First-principles data

Dy3CoGaSe7 (space group P63); PBE; formation energy -1.55 eV per atom
tetragonal Sc2YLaO6 (space group P4/mmm); PBE; formation energy -3.19 eV per atom
tetragonal PbHfSr2O6 (space group P4/m); PBEsol; formation energy -2.64 eV per atom
trigonal LuLa5O9 (space group P3m1); PBE; formation energy -3.42 eV per atom
monoclinic Al6P2As3Sb (space group Cm); PET-OMAD-S (machine-learned potential); formation energy -0.40 eV per atom
tetragonal CaF2 (calcium fluoride) (space group P4_2/mnm); r2SCAN (remark: doubtful: it includes the strain energy of another functional's geometry); formation energy -4.16 eV per atom; vs experiment: CaF2 (Fm-3m): formation enthalpy -1215 kJ/mol, or -4.198 eV/atom (298.15 K)
SnGe3S4 (space group C2/m); PBEsol; formation energy -0.33 eV per atom
cubic Al2PdLi (space group Fm-3m); WC; formation energy -0.62 eV per atom
CaAgFeF6 (space group P-31c); PBE+U; formation energy -2.86 eV per atom
rhombohedral ordered CoGa0.6Al0.4 (space group R-3m); MACE-MPA-0 (machine-learned potential); formation energy -0.42 eV per atom
monoclinic ordered Hf0.5Ti0.5SSe (space group C2); PBEsol; formation energy -0.99 eV per atom
trigonal ordered In0.5Ga0.25Al0.25As (space group P3m1); MS2 (remark: doubtful: it includes the strain energy of another functional's geometry); formation energy -0.30 eV per atom
hexagonal Sn2Mo (space group P6_222); LDA; formation energy 0.14 eV per atom
rhombohedral ordered InGa0.5Al0.5Se3 (space group R3); PBEsol+D3(BJ) (remark: doubtful: it includes the strain energy of another functional's geometry); formation energy -0.52 eV per atom
orthorhombic Sn5Pb3 (space group C222); r2SCAN; formation energy 0.11 eV per atom
cubic AuNi7 (space group Fm-3m); MACE-MPA-0 (machine-learned potential); formation energy 0.09 eV per atom
A-type lutetia (space group P-3m1); PW91 (remark: doubtful: it includes the strain energy of another functional's geometry); formation energy -3.48 eV per atom; vs experiment: Lu2O3 (Ia-3): formation enthalpy -1878 kJ/mol (powder, 298 K, combustion calorimetry)
trigonal Mo2HfN3 (space group P-3m1); WC (remark: doubtful: it includes the strain energy of another functional's geometry); formation energy -0.87 eV per atom
tetragonal NaLaTi2O6 (sodium lanthanum titanate) (space group P4/mmm); r2SCAN; formation energy -3.38 eV per atom
trigonal AlGa2N2Sb (space group P3m1); PET-MAD-S 1.6 (machine-learned potential); formation energy -0.59 eV per atom
BAlN2 (space group C2); SevenNet-0 (machine-learned potential); formation energy -1.13 eV per atom
tetragonal AlTaO4 (aluminium tantalate) (space group P-42_1m); PBEsol; formation energy -2.84 eV per atom
tetragonal ordered NaCl0.5Br0.5 (space group P4/mmm); LDA; formation energy -1.80 eV per atom
monoclinic PNbS4 (space group Cm); r2SCAN+D3(BJ); formation energy -0.63 eV per atom